First-principles data

Q: What does DFT (r2SCAN) give for pre-perovskite O₃PbTi (I4/m)?
A: The largest phonon frequency in the Brillouin zone is 846 cm⁻¹, the arithmetic mean of the phonon frequencies is 319 cm⁻¹, the ΘD from the first moment of the phonon DOS is 612 K, the width of the largest phonon bandgap is 44 cm⁻¹, the zero-point energy is 59.3 meV atom⁻¹ and the gravimetric heat capacity at constant volume (298 K) is 0.328 J/(g K).
In the lab, O3PbTi (P4mm) shows a Debye temperature of 337 K (polycrystal, calorimetric, specific heat).